Computed values

compound & space group & theory & remark & result & lab value \\
\hline
K2Mn3Te4 & C222 & r2SCAN meta-GGA & - & highest magnetic moment on any atom 4.32 Bohr magnetons; magnetisation μ0M 0.20 T; energy advantage of parallel spin alignment over the best alternative arrangement -237 meV per magnetic atom & - \\
CsCl-type iron rhodium & - & r2SCAN meta-GGA & - & highest magnetic moment on any atom 3.43 Bohr magnetons; magnetisation μ0M 1.92 T; absolute DOS spin polarization at EF 82 %; energy advantage of parallel spin alignment over the best alternative arrangement 28 meV per magnetic atom & ordered moment = 3.17 μB (CsCl type, for Fe, ferromagnetic state above 320 K, near-equiatomic), saturation moment per atom = 1.85 μB (CsCl-type, polycrystal, 52.0 at.% Rh; high-temperature ferromagnetic phase, extrapolated to 0 K, magnetization) \\
KMoF4 & C2 & r2SCAN meta-GGA & - & highest magnetic moment on any atom 1.18 Bohr magnetons; magnetisation μ0M 0.00 T; energy advantage of parallel spin alignment over the best alternative arrangement -179 meV per magnetic atom & - \\
TiMnCoSi & P42/mmc & r2SCAN meta-GGA & - & highest magnetic moment on any atom 0.66 Bohr magnetons; magnetisation μ0M 0.00 T; absolute DOS spin polarization at EF 100 % & - \\
NiFe3O5F & P21 & r2SCAN+U & - & highest magnetic moment on any atom 3.88 Bohr magnetons; magnetisation μ0M 0.00 T; energy advantage of parallel spin alignment over the best alternative arrangement -195 meV per magnetic atom & - \\
Li2CoCl4 & Cmmm & DFT (PBE) & - & highest magnetic moment on any atom 2.51 Bohr magnetons; magnetisation μ0M 0.00 T; energy advantage of parallel spin alignment over the best alternative arrangement -3 meV per magnetic atom & Li2CoCl4 (low temperature orthorhombic, Cmmm): ordered moment = 2.19 μB (for Co, 3.5 K, neutron powder diffraction) \\
NiFeO2(OH) & R3m & r2SCAN+U+rVV10 & - & highest magnetic moment on any atom 3.88 Bohr magnetons; magnetisation μ0M 0.00 T; energy advantage of parallel spin alignment over the best alternative arrangement -77 meV per magnetic atom & - \\
inverse Heusler Mn2RuGa & - & r2SCAN meta-GGA & - & highest magnetic moment on any atom 3.69 Bohr magnetons; magnetisation μ0M 0.00 T; absolute DOS spin polarization at EF 0.0 %; energy advantage of parallel spin alignment over the best alternative arrangement -166 meV per magnetic atom & Mn2RuGa (C1b, F-43m): saturation magnetisation = 0.093 T (film on MgO) \\
Mn5Pt2Ga & I4/mmm & r2SCAN meta-GGA & - & highest magnetic moment on any atom 3.79 Bohr magnetons; magnetisation μ0M 0.00 T; absolute DOS spin polarization at EF 0.0 %; energy advantage of parallel spin alignment over the best alternative arrangement -178 meV per magnetic atom & - \\
Mn2FeZnC & P4/mmm & r2SCAN meta-GGA & - & highest magnetic moment on any atom 2.96 Bohr magnetons; magnetisation μ0M 0.00 T; absolute DOS spin polarization at EF 0.0 %; energy advantage of parallel spin alignment over the best alternative arrangement -17.1 meV per magnetic atom & - \\
InOsO4 & P-421m & r2SCAN meta-GGA & - & highest magnetic moment on any atom 1.16 Bohr magnetons; magnetisation μ0M 0.00 T; energy advantage of parallel spin alignment over the best alternative arrangement -194 meV per magnetic atom & - \\
Li2FeF4 & Cmmm & DFT (PBE) & - & highest magnetic moment on any atom 3.32 Bohr magnetons; magnetisation μ0M 0.00 T; energy advantage of parallel spin alignment over the best alternative arrangement -2 meV per magnetic atom & - \\
ZrF3 (zirconium trifluoride) & Pm-3m & DFT (PBE) & - & highest magnetic moment on any atom 0.46 Bohr magnetons; magnetisation μ0M 0.15 T; absolute DOS spin polarization at EF 100 %; energy advantage of parallel spin alignment over the best alternative arrangement 23 meV per magnetic atom & - \\
Ba2Fe3As4 & Ibam & r2SCAN meta-GGA & - & highest magnetic moment on any atom 3.08 Bohr magnetons; magnetisation μ0M 0.00 T; absolute DOS spin polarization at EF 0.0 %; energy advantage of parallel spin alignment over the best alternative arrangement -284 meV per magnetic atom & - \\
Ag2VO4 & Cmcm & r2SCAN meta-GGA & the magnetic order is undecided & highest magnetic moment on any atom 0.32 Bohr magnetons; magnetisation μ0M 0.00 T; absolute DOS spin polarization at EF 0.0 %; energy advantage of parallel spin alignment over the best alternative arrangement -3.4 meV per magnetic atom & - \\
NbVCo2Sb2 & I-42d & DFT (PBE) & - & highest magnetic moment on any atom 1.73 Bohr magnetons; magnetisation μ0M 0.22 T; absolute DOS spin polarization at EF 100 %; energy advantage of parallel spin alignment over the best alternative arrangement 48 meV per magnetic atom & - \\
Rb2KFeF6 & P21/c & r2SCAN+U & the magnetic order is undecided & highest magnetic moment on any atom 4.10 Bohr magnetons; magnetisation μ0M 0.33 T; energy advantage of parallel spin alignment over the best alternative arrangement 0.0 meV per magnetic atom & - \\
Mn2NiZnC & P4/mmm & r2SCAN meta-GGA & - & highest magnetic moment on any atom 3.12 Bohr magnetons; magnetisation μ0M 0.00 T; absolute DOS spin polarization at EF 0.0 %; energy advantage of parallel spin alignment over the best alternative arrangement -47 meV per magnetic atom & - \\
TlCoCl3 (thallium cobalt trichloride) & Pm-3m & r2SCAN+U & - & highest magnetic moment on any atom 2.64 Bohr magnetons; magnetisation μ0M 0.00 T; energy advantage of parallel spin alignment over the best alternative arrangement -71 meV per magnetic atom & - \\
NaCrTe3 & Cmcm & DFT (PBE) & - & highest magnetic moment on any atom 2.72 Bohr magnetons; magnetisation μ0M 0.00 T; absolute DOS spin polarization at EF 0.0 %; energy advantage of parallel spin alignment over the best alternative arrangement -38.7 meV per magnetic atom & - \\
BiNiReO6 & P21 & r2SCAN meta-GGA & - & highest magnetic moment on any atom 1.61 Bohr magnetons; magnetisation μ0M 0.00 T; energy advantage of parallel spin alignment over the best alternative arrangement -14 meV per magnetic atom & - \\
LuFe2O4 & P2/m & r2SCAN+U & - & highest magnetic moment on any atom 3.85 Bohr magnetons; magnetisation μ0M 0.00 T; energy advantage of parallel spin alignment over the best alternative arrangement -79.4 meV per magnetic atom & LuFe2O4 (charge-ordered layered rhombohedral-derived, R-3m): saturation moment per atom = 0.4143 μB (magnetisation) \\
Mn3Ir4 & Immm & r2SCAN meta-GGA & - & highest magnetic moment on any atom 3.47 Bohr magnetons; magnetisation μ0M 0.00 T; absolute DOS spin polarization at EF 0.0 %; energy advantage of parallel spin alignment over the best alternative arrangement -284 meV per magnetic atom & - \\
KTlMnCl6 & R3 & r2SCAN+U & - & highest magnetic moment on any atom 4.44 Bohr magnetons; magnetisation μ0M 0.00 T; energy advantage of parallel spin alignment over the best alternative arrangement -24.1 meV per magnetic atom & - \\